PET-OMAD-S (machine-learned potential) predicts that Cs2CuBrCl6 (I4/mmm, tetragonal) (+1.5% shear strain between [001] and [100]) has an E_strain of 0.066 meV/atom and a τ of 0.050 GPa.

LDA+U gives Cd3Zn3Se5Te (P3m1) a directional harmonic mean hole mass ⟨1/mh*⟩⁻¹ of 0.234 mₑ.

DFT (PBEsol) gives MnFePtPd (Imm2) (on the lattice of MnFePtNi) a magnetic moment per atom of 0.00 μB/atom.

PBEsol+SOC predicts that TaAl6 (C2/m) has a density of states N(E) averaged over approximately EF ± 0.2 eV of 0.469 states/eV per atom.

r2SCAN meta-GGA predicts that MnCo3Pt2Ni2 (P-4m2, tetragonal) (at 16 GPa) has a cell volume per atom of 11.6 Å3/atom.

HSE06 hybrid DFT gives Pt5PbP (P4/mmm, tetragonal) (+1.2% biaxial strain in the (110) plane) a density of states N(E) averaged over approximately EF ± 0.2 eV of 0.250 states/eV per atom, an E_strain of 5.406 meV/atom and a mean in-plane stress σ∥ (positive = tensile) of 4.236 GPa.

r2SCAN meta-GGA predicts that PbHgS2 (P4/mmm) (on the lattice of PbCdS2) has an average nearest-neighbour interatomic distance of 2.864 Å and an average Hg-site bond length (6 nearest neighbors) of 2.866 Å.

DFT (PBEsol) predicts that Cu4CdSnS6 (P2/m, monoclinic) has a density ρ of 5.665 g/cm³, an average nearest-neighbour interatomic distance of 2.407 Å, a unit-cell edge length a of 6.650 Å, a b lattice parameter of 3.456 Å, a c lattice constant of 8.692 Å and a ∠(a, c) of the conventional cell of 96.11 deg.

MACE-MPA-0 (machine-learned potential) gives Ba3Bi2O7 (I4/mmm, tetragonal) (+2% biaxial strain in the (001) plane) an E_strain of 7.868 meV/atom and a mean in-plane stress σ∥ (positive = tensile) of 3.318 GPa.

WC predicts that beta-brass (CuZn) (Pm-3m) (+1.5% biaxial strain in the (111) plane) has a cell volume per atom of 12.7 Å3/atom. Measurements on unstrained CuZn (Pm-3m) find a volume of 12.77 Å³/atom (diffraction).

DFT (PBEsol) gives Pt7Cu (Fm-3m) (+1% uniaxial strain along [111]) a cell volume per atom of 14.7 Å3/atom. Experimentally, unstrained Pt7Cu (Fm-3m) has a volume of 14.77 Å³/atom (diffraction).

HSE06+D3 gives carbon disulfide (Pnma, orthorhombic) (remark: without LO-TO splitting) a highest-frequency Γ mode without LO–TO splitting of 1574 cm⁻¹. As measured, CS2 (Cmce) has a highest zone-centre phonon of 1530 cm⁻¹ (ATR infrared).

GAM gives CoNi2Ge4 (R-3m, rhombohedral) an E_f of -0.01 eV per atom.

GW (G₀W₀@r2SCAN) predicts that Ca2CdPBi (Cmc21, orthorhombic) (-0.75% uniaxial strain along [100]) has a computed band-gap energy of 1.03 eV.

vdW-DF2 gives Ga6AlBN4As4 (P1, triclinic) (remark: doubtful: this method may have relaxed the cell to another structure than the given one) an E_f of -0.11 eV per atom.

PET-OMat-S (machine-learned potential) gives Mg4CuPdGe2 (P-6m2, hexagonal) a cell volume per atom of 18.1 Å3/atom.

DFT (PBEsol) predicts that FrLi3S2 (P-3m1, trigonal) (remark: without LO-TO splitting) has a highest-frequency Γ mode without LO–TO splitting of 666 cm⁻¹.

DFT (PBEsol) gives Y4HfRh5 (P4/mmm) (+1.5% uniaxial strain along [001], other dimensions held) a computed band-gap energy of 0.00 eV.

SOGGA gives La2IrO5 (I4/m, tetragonal) (at 5 GPa) a density of states N(E) averaged over approximately EF ± 0.4 eV of 0.568 states/eV per atom.

DFT (PBEsol) gives CaPdF5 (Immm, orthorhombic) a cell volume per atom of 15.4 Å3/atom.

DFT (PBEsol) gives TaMo6 (I4/mmm) an E_f of -0.08 eV per atom.

HSE06 hybrid DFT gives Nb2SbO7F (Cmmm, orthorhombic) a computed smallest direct gap of 3.801 eV and a directional harmonic mean hole mass ⟨1/mh*⟩⁻¹ of 2.059 mₑ.

DFT-LDA gives TiPtSe2Te2 (P3m1) (remark: doubtful: it includes the strain energy of another functional's geometry) an E_f of -0.62 eV per atom.

DFT (PBEsol) gives BaMg4GeSi2 (P4/mmm, tetragonal) a C33 of 103.5 GPa, a C44 of 47.46 GPa, a νH of 0.183, a longitudinal wave speed cL in a polycrystal of 5.769 km s⁻¹, a polycrystalline shear wave velocity of 3.594 km s⁻¹ and a θD^el of 417.5 K.

r2SCAN meta-GGA predicts that TiW2TaC4 (C2/m) has a unit-cell edge length a of 10.27 Å, a b lattice parameter of 3.087 Å, a c lattice constant of 5.386 Å, a density ρ of 12.71 g/cm³, an average nearest-neighbour interatomic distance of 2.158 Å and a ∠(a, c) of the conventional cell of 99.45 deg.

MACE-MPA-0 (machine-learned potential) gives PdNi2InSb (P3m1, trigonal) (+2% biaxial strain in the (0001) plane) an E_strain of 9.723 meV/atom and a mean in-plane stress σ∥ (positive = tensile) of 4.463 GPa.

r2SCAN meta-GGA predicts that Pd2Co13 (P-1, triclinic) has a cell volume per atom of 11.4 Å3/atom.

r2SCAN meta-GGA gives Ru3PtAl4 (R-3m, rhombohedral) (+1.5% biaxial strain in the (0001) plane) a mean in-plane stress σ∥ (positive = tensile) of 6.310 GPa.

MACE-MPA-0 (machine-learned potential) gives Nb5Pb (Cmmm, orthorhombic) (+1% biaxial strain in the (010) plane) a cell volume per atom of 19.2 Å3/atom.

DFT (PBEsol) predicts that CoCu2Ni2 (I4mm, tetragonal) has a density of states N(E) averaged over approximately EF ± 0.2 eV of 0.967 states/eV per atom, a DOS spin polarization near EF of -48.96 % and a largest local spin magnetic moment μ_spin of 1.653 μB.

DFT (PBEsol) predicts that Cu2ZnZrSe3Te (Cm, monoclinic) has a density ρ of 6.152 g/cm³, an average nearest-neighbour interatomic distance of 2.419 Å, a unit-cell edge length a of 7.695 Å, a b lattice parameter of 8.170 Å, a c lattice constant of 6.389 Å and a ∠(a, c) of the conventional cell of 119.4 deg.

PET-OMat-S (machine-learned potential) predicts that Rb2FeBr5 (I4mm, tetragonal) (remark: not the ground state) has a bulk modulus of 9 GPa.